tetragonal ThTe$_4$ (P4/nbm, No. 125), elements: metals / r²SCAN+rVV10 / lowest E$_f$ (antisite pair) 3.01 eV
monoclinic Y$_6$N$_5$F (C2/m, No. 12) / DFT-HSE06 / theoretical VBM–CBM gap 0.00 eV
cubic barium aluminum niobate (Fm-3m, No. 225), (100)-oriented surface / DFT-r2SCAN / surface formation energy 1.27 J/m²
triclinic BiNb$_7$Mo$_4$O$_{32}$ (P1, No. 1), (010)-oriented surface / DFT-r2SCAN / surface formation energy 0.68 J/m²
tetragonal TiV$_2$Ru$_2$ (I4/mmm, No. 139), (112)-oriented surface / DFT-r2SCAN / work function 4.11 eV
monoclinic WSb$_2$O$_6$ (P2$_1$/c, No. 14) / DFT-r2SCAN / mean atomic volume 14.3 Å^3/atom [expt.: WSb2O6 (P-1): volume 14.04 Å³/atom (295 K, diffraction)]
Rb2TiO3 (Cmce) / an optimally tuned hybrid (PBE-based, with a spin-orbit correction) / offset of the lowest direct gap above the band gap, calculated with the optimally tuned hybrid 0.02 eV
NaHoSn2Se4 (Pbam) / DFT-r2SCAN (remark: 4f levels left out) / theoretical VBM–CBM gap 0.35 eV
triclinic Zn$_{14}$AuHf$_{13}$O$_{42}$ (P1, No. 1) / DFT-HSE06 / ΔE$_f$ -2.55 eV per atom
tetragonal SrPd$_2$As$_2$ (P4/mmm, No. 123), H interstitial defect / DFT-r2SCAN / ΔV on adding one H atom 2.4 Å^3 / change in total cell magnetisation on addition of one hydrogen atom 0.00 Bohr magnetons
monoclinic RuP$_4$O$_{11}$ (P2$_1$/c, No. 14) / r²SCAN+rVV10 / magnetic moment per atom 0.00 μB per atom
GaRhO3 (C2/m) / DFT-HSE06 / ΔE$_f$ -1.43 eV per atom
trigonal Sr$_3$NiCu$_2$ (P-3m1, No. 164), (0001)-oriented surface / DFT-r2SCAN / surface formation energy 0.29 J/m²
cubic MgNi$_4$In (F-43m, No. 216) / DFT-r2SCAN / ΔE$_f$ -0.13 eV per atom
tetragonal Sr$_3$LaAl$_2$Ta$_2$O$_{12}$ (P-4m2, No. 115) / DFT-r2SCAN / mean atomic volume 11.9 Å^3/atom
Fe2CoAl8 (C2/m), (40-1) surface / DFT-r2SCAN / surface formation energy 1.44 J/m²
Sr4Bi2ScAlO12 (P-1), against: water / G₀W₀@r²SCAN / theoretical G₀W₀ gap 3.60 eV
tetragonal Al$_2$WO$_6$ (P4$_2$/mnm, No. 136) / DFT-HSE06 / magnetic moment per atom 0.00 μB per atom
Ba4Mn4MoO3(PO4)(P2O7)3 (P1) / r²SCAN+U (remark: the magnetic order is undecided) / magnetic moment per atom 0.02 μB per atom
BiHgO2Cl (C2/m) / r²SCAN+D4 / compression modulus 47 GPa
orthorhombic Ac$_2$Al$_9$ (Cmcm, No. 63) / DFT-r2SCAN / G 35 GPa / E 89 GPa
Zr3Pt2CuIn2Sb (I-4m2), temperature: 300, doping: 20 / scattering in proportion to the density of states in r²SCAN with spin-orbit coupling / Seebeck coefficient α with DOS-proportional scattering at an n-type carrier density of 10²⁰ cm⁻³ and 300 K -98 μV K⁻¹ / thermoelectric power for 10²⁰ holes/cm³ at 300 K in the DOS scattering model 148 μV K⁻¹
rhombohedral Ag$_3$HgRu$_4$O$_{12}$ (R3, No. 146) / DFT-r2SCAN / D$_{calc}$ 7.25 g/cm^3 / formation energy ΔE$_{cp}$ relative to the most competing phases 42 meV per atom / cohesive energy (E$_{coh}$) 4.20 eV per atom / N(E$_F$) 0.34 per eV per atom
monoclinic Ni$_{23}$Ge$_6$Se$_4$ (Cm, No. 8), (100)-oriented surface / r²SCAN+rVV10 / surface formation energy 0.50 J/m²
orthorhombic Mn$_3$CoAs$_3$ (Pnma, No. 62) / DFT-r2SCAN / D$_{calc}$ 6.68 g/cm^3 / formation energy ΔE$_{cp}$ relative to the most competing phases 94 meV per atom / cohesive energy (E$_{coh}$) 3.59 eV per atom / N(E$_F$) 0.44 per eV per atom
Y2BeO4 (Pnma) / DFT-HSE06 / theoretical direct band gap 5.76 eV / theoretical energy gap including spin-orbit interaction 5.76 eV
orthorhombic LiCdInI$_3$Br (Pnma, No. 62) / DFT-r2SCAN / D$_{calc}$ 4.88 g/cm^3 / formation energy ΔE$_{cp}$ relative to the most competing phases 41 meV per atom / cohesive energy (E$_{coh}$) 2.37 eV per atom
MgTi3Ta2C6 (C2/m), (10-1) surface / DFT-r2SCAN (remark: on (10−1), N next to Ta, H to C) / dissociative chemisorption energy of NH$_3$ with fragments on neighbouring sites at the r²SCAN level -0.44 eV
NdAgS2 (R-3m), (0001) surface, another cut / r²SCAN+rVV10 (remark: may be polar) / surface formation energy 1.13 J/m²
monoclinic MgBe$_2$Zn$_2$Po$_5$ (C2, No. 5), H interstitial defect / r²SCAN, against HSE06's band edges / donor transition level below the conduction band minimum 0.84 eV / acceptor level position above E$_v$ 0.55 eV / trap depth of the deepest defect level, relative to the nearest band edge 0.55 eV / ΔE$_{form}$(H_i, q = +1, E$_F$ = E$_{VBM}$) for a H$_2$ gas reservoir 1.23 eV
monoclinic AlNbCl$_8$ (C2/m, No. 12) / r²SCAN+rVV10 / G 6 GPa / E 14 GPa
orthorhombic Th$_2$HfO$_6$ (Immm, No. 71) / r²SCAN+rVV10 / ΔE$_f$ -4.01 eV per atom